Q: What does PET-MAD-S 1.6 (machine-learned potential) give for Rb4PCl [P-6m2]?
A: The elastic constant C44 is 7.81 GPa and the Poisson's ratio (Hill average) is 0.353.

Task: estimate the PET-OMat-S (machine-learned potential) result for Fe2Co2Ni3 [I4mm].
Answer: elastic constant C44 112.3 GPa

Q: What does PET-OMAD-S (machine-learned potential) give for SnGe2Pb2 [R3m]?
A: The elastic constant C44 is 12.36 GPa, the Poisson's ratio (Hill average) is 0.365, the longitudinal speed of sound in a polycrystal is 2.791 km/s, the transverse speed of sound in a polycrystal is 1.288 km/s and the elastic Debye temperature is 135.9 K.

Task: estimate the MACE-MPA-0 (machine-learned potential) result for CuSmBiO4 [I4mm].
Answer: elastic constant C44 33.68 GPa, Poisson's ratio (Hill average) 0.292, longitudinal speed of sound in a polycrystal 4.430 km/s, transverse speed of sound in a polycrystal 2.401 km/s and elastic Debye temperature 331.0 K

Task: estimate the GGA-PBE result for B2 CoTi [Pm-3m] (remark: doubtful).
Answer: elastic constant C44 66.99 GPa, Poisson's ratio (Hill average) 0.322, longitudinal speed of sound in a polycrystal 6.145 km/s, transverse speed of sound in a polycrystal 3.151 km/s and elastic Debye temperature 444.4 K
Experiment gives it a C44 of 68 GPa (rectangular parallelepiped resonance) and a Debye temperature of 400 K (from elastic constants, quoted from Siethoff).

Task: estimate the PET-OMat-S (machine-learned potential) result for B2NP [P3m1].
Answer: elastic constant C44 162.9 GPa

Q: What does EAM (force field) give for Ni4AgCo5 [P3m1]?
A: The elastic constant C44 is 46.86 GPa, the Poisson's ratio (Hill average) is 0.336, the longitudinal speed of sound in a polycrystal is 5.061 km/s, the transverse speed of sound in a polycrystal is 2.514 km/s and the elastic Debye temperature is 369.6 K.

Task: estimate the MACE-MPA-0+D3(BJ) (machine-learned potential) result for CdZnSSe [R3m].
Answer: elastic constant C44 14.64 GPa

Task: estimate the PET-OMat-S (machine-learned potential) result for Pd2EuGe2 [P4/nmm].
Answer: elastic constant C44 33.45 GPa, Poisson's ratio (Hill average) 0.379, longitudinal speed of sound in a polycrystal 3.748 km/s, transverse speed of sound in a polycrystal 1.652 km/s and elastic Debye temperature 205.8 K

Q: What does PET-OMat-S (machine-learned potential) give for AlGaPSb [R3m]?
A: The elastic constant C44 is 27.23 GPa.

Q: What does PET-MAD-S 1.6 (machine-learned potential) give for Ga3In2SbAs4 [R3m]?
A: The elastic constant C44 is 27.99 GPa, the Poisson's ratio (Hill average) is 0.269, the Vickers hardness (empirical estimate) is 4.564 GPa, the longitudinal speed of sound in a polycrystal is 4.193 km/s, the transverse speed of sound in a polycrystal is 2.357 km/s and the elastic Debye temperature is 262.7 K.

Task: estimate the PET-OMat-S (machine-learned potential) result for Ga3SbAs2 [I-4m2].
Answer: elastic constant C44 42.92 GPa, Poisson's ratio (Hill average) 0.241, Vickers hardness (empirical estimate) 5.018 GPa, longitudinal speed of sound in a polycrystal 4.349 km/s, transverse speed of sound in a polycrystal 2.540 km/s and elastic Debye temperature 283.7 K

Task: estimate the MACE-MPA-0 (machine-learned potential) result for TiO2 [P3221].
Answer: elastic constant C44 15.57 GPa, Poisson's ratio (Hill average) 0.300, longitudinal speed of sound in a polycrystal 4.964 km/s, transverse speed of sound in a polycrystal 2.653 km/s and elastic Debye temperature 326.6 K
Experimentally, TiO2 (phase not stated) has a longitudinal speed of sound of 9.26 km/s (298 K) and a Debye temperature of 760 K (limit as T approaches 0 K). Experimentally, TiO2 (rutile, P42/mnm) has a Poisson's ratio of 0.27 and a transverse speed of sound of 5.076 km/s (single crystal, 298 K, Hill average from single-crystal constants, Brillouin scattering).

Task: estimate the GGA-PBEsol result for Li3Pb [Fm-3m] (on the lattice of Li3Ge).
Answer: elastic constant C44 48.98 GPa, Poisson's ratio (Hill average) 0.291, longitudinal speed of sound in a polycrystal 3.907 km/s, transverse speed of sound in a polycrystal 2.121 km/s and elastic Debye temperature 288.3 K

Q: What does SevenNet-0+D3(BJ) (machine-learned potential) give for wurtzite MgTe?
A: The elastic constant C44 is 8.00 GPa.

Task: estimate the SevenNet-l3i5 (machine-learned potential) result for Nb4TlO5F [P4/mmm].
Answer: elastic constant C44 31.71 GPa, Poisson's ratio (Hill average) 0.281, longitudinal speed of sound in a polycrystal 5.219 km/s, transverse speed of sound in a polycrystal 2.880 km/s and elastic Debye temperature 396.4 K

Q: What does MACE-MPA-0 (machine-learned potential) give for AlInCu2O4 [P-3m1]?
A: The elastic constant C44 is 23.83 GPa, the Poisson's ratio (Hill average) is 0.352, the longitudinal speed of sound in a polycrystal is 5.763 km/s, the transverse speed of sound in a polycrystal is 2.755 km/s and the elastic Debye temperature is 400.0 K.

Q: What does PET-MAD-S 1.6+D3(BJ) (machine-learned potential) give for Sb2S3 [R-3m]?
A: The elastic constant C44 is 23.08 GPa.

Task: estimate the MACE-MPA-0 (machine-learned potential) result for In5Al2Sb7 [R3m].
Answer: elastic constant C44 15.64 GPa, Poisson's ratio (Hill average) 0.310, Vickers hardness (empirical estimate) 2.787 GPa, longitudinal speed of sound in a polycrystal 3.616 km/s, transverse speed of sound in a polycrystal 1.898 km/s and elastic Debye temperature 194.6 K

Q: What does PET-OMat-S+D3(BJ) (machine-learned potential) give for ordered W0.5Mo0.5O2 [P-6m2]?
A: The elastic constant C44 is 9.15 GPa.

Task: estimate the PET-MAD-S 1.6 (machine-learned potential) result for ordered SnS0.5Se0.5 [R-3m].
Answer: elastic constant C44 40.28 GPa, Poisson's ratio (Hill average) 0.281, longitudinal speed of sound in a polycrystal 3.982 km/s, transverse speed of sound in a polycrystal 2.197 km/s and elastic Debye temperature 246.0 K

Q: What does PET-MAD-S 1.6 (machine-learned potential) give for Al3PAs2 [P3m1]?
A: The elastic constant C44 is 36.78 GPa.

Q: What does GFN1-xTB (tight binding) give for PtCo3Si4 [R3]?
A: The elastic constant C44 is 57.68 GPa.

Task: estimate the MACE-MPA-0 (machine-learned potential) result for ordered Mg0.25Cd0.75O [P3m1].
Answer: elastic constant C44 19.75 GPa